Simulation summary

formula & space group & case & lab value & theory & remark & result \\
\hline
Cd2Hg2Se3Te & P1 & Ga substituting for Hg (next to 2 Se and 2 Te), 1 in 8 & - & DFT (PBEsol) & - & calculated gap between filled and empty levels 0.000 eV \\
lithium cobalt oxide (Li$_6$CoO$_4$) & #137 & As$_\text{O}$ center, 1 in 16 & - & TASK & - & net spin moment of the cell 13 μB; largest spin moment on one atom 2.751 μB \\
KAlSe2 & C2/c & - & - & HSE06+BSE & - & median energy of the optical transitions 6.067 eV \\
Ca-Ir-Sn compound CaIr$_2$Sn$_2$ & #67 & Sr$_\text{Ca}$ center, 1 in 6 & - & rev-vdW-DF2 & - & density of states within about 0.4 eV of the Fermi level 0.487 states/eV per atom \\
Ti-Nb-Mo-Al compound TiNbMoAl$_5$ & #123 & neutral Al$_\text{Mo}$ center, 32-atom cell, from the pure elements & - & DFT (PBEsol) & - & defect formation energy -0.88 eV \\
HfTiSi2O8 & Immm & (010) surface, 9.4 Å film & - & r2SCAN+rVV10 & - & calculated smallest direct gap 1.343 eV \\
Sr2CaAg3 & P-3m1 & (10-10) surface, 13.9 Å film & - & hybrid DFT (HSE06) & - & work function 2.72 eV \\
Mg2Ga & P-62m & Pb substituting for Mg (13-fold site), 1 in 18 & - & hybrid DFT (HSE06) & - & substitution energy 0.58 eV \\
Cd$_3$Se$_2$Te & #44 & (010) surface plane, 19.8 Å film & - & vdW-DF-cx & - & electron affinity 4.68 eV \\
Ga$_3$Al$_2$N$_2$P$_3$ & #119 & - & - & r2SCAN+D3(BJ) & - & mean electron mass 0.16 electron masses \\
HfZrCSi & #123 & (110) surface plane, 10.0 Å film & - & r2SCAN+SOC & - & work function 4.58 eV \\
TlNiGaF6 & P312 & - & - & DFT (PBEsol) & - & lowest optical phonon at the zone centre (negative if imaginary) 51.72 cm⁻¹ \\
titanium chromium nitride (Ti$_4$CrN$_5$) & #139 & (001) surface plane, 10.4 Å film & - & HISS & not the ground state; doubtful: it includes the strain energy of another functional's geometry & surface energy 1.75 J/m² \\
In$_3$PAs$_2$ & #44 & (100) surface plane, 4.3 Å film & bulk In3PAs2 (alloy, F-43m): band gap = 0.7 eV (0 K, transmission edge and photoluminescence) & hybrid DFT (HSE06) & - & calculated band gap 2.32 eV \\
titanium iron ruthenium silicide (Ti$_3$Fe$_2$Ru$_4$Si$_3$) & #44 & - & - & DFT (PBEsol) & - & energy of formation -0.85 eV per atom \\
CoIn2 & I4/mcm & (101) surface, 8.4 Å film & - & DFT (PBEsol) & - & mean distance to the nearest neighbour 2.565 Å; distance between the film's outermost nuclei 6.813 Å; shortest distance between two atoms 2.518 Å \\
francium silver sulfide (FrAgS) & #63 & - & - & DFT (PBEsol) & - & bulk modulus 10 GPa \\
ScNbGe & P4/nmm & (001) surface, 7.4 Å film & - & DFT (r2SCAN) & - & work function 2.48 eV \\
strontium iron boride (SrFeB) & #129 & (100) surface plane, 7.4 Å film & - & optB88-vdW & doubtful: it includes the strain energy of another functional's geometry & surface energy 1.51 J/m² \\
CaNi2Ga2 & I4/mmm & neutral Ca vacancy, 25-atom cell, from the pure elements & - & PET-OMat-S (machine-learned potential) & - & defect formation energy 3.10 eV \\
Ge2PtS2Te2 & - & neutral Pt vacancy in a sheet, 35-atom cell & - & r2SCAN+D3(BJ)-ATM & - & calculated widest gap near the Fermi level 0.586 eV; calculated gap between filled and empty levels 0.586 eV \\
lead titanium niobium oxide (Pb$_2$TiNbO$_6$) & #123 & Sn$_\text{Pb}$ center, 1 in 8 & - & DFT (LDA) & - & density of states within about 0.4 eV of the Fermi level 0.273 states/eV per atom \\
Pb$_6$S$_2$Te$_3$Se & #8 & - & - & DFT (PBEsol) & - & shear modulus (Hill average) 28.34 GPa; Young's modulus (Hill average) 71.59 GPa; highest zone-centre vibration of the computed cell 182.8 cm⁻¹; energy of mixing from Pb3STe2 and Pb3SSe2 in the P-3m1 structure 5.136 meV/atom; Poisson's ratio (Hill average) 0.263; longitudinal speed of sound in a polycrystal 3.276 km/s \\
silver cobalt fluoride (AgCoF$_4$) & #65 & (010) surface plane, 3.6 Å film & - & DFT (PBEsol) & not the ground state & largest spin moment on one atom 2.949 μB \\
KTiS2 & R3m & (11-20) surface, 7.1 Å film & - & hybrid DFT (HSE06) & - & electron affinity 1.58 eV \\
InSbNb$_2$O$_8$ & #5 & - & - & MACE-MPA-0 (machine-learned potential) & - & volume 12.7 Å³ per atom \\
niobium palladium silicide (NbPdSi) & #62 & Au$_\text{Pd}$ center, 1 in 8 & - & DFT (PBEsol) & - & density of states within about 0.4 eV of the Fermi level 0.560 states/eV per atom \\
scandium niobium boride (ScNbB$_3$) & #63 & (001) surface plane, 10.9 Å film & - & r2SCAN+D3(BJ) & - & work function 3.79 eV \\
stibnite (antimony trisulfide) & - & freestanding sheet, 1 layer & bulk Sb2S3 (orthorhombic stibnite, Pnma): band gap = 1.7 eV (single crystal, optical absorption) & r2SCAN+rVV10 & - & calculated band gap 1.55 eV \\
Ru-Ag-Cu compound RuAgCu$_2$ & #156 & (11$\bar{2}$0) surface plane, 6.6 Å film & - & BEEF-vdW & - & net moment 0.00 μB per atom \\
cesium zinc indium phosphide (CsZnInP$_2$) & #12 & (100) surface plane, 13.3 Å film & - & r2SCAN+D3(BJ)-ATM & - & electron affinity 2.75 eV \\
La-Ag-Zn compound La$_3$Ag$_2$Zn & #123 & - & - & hybrid DFT (HSE06) & - & density of states within about 0.2 eV of the Fermi level 0.603 states/eV per atom \\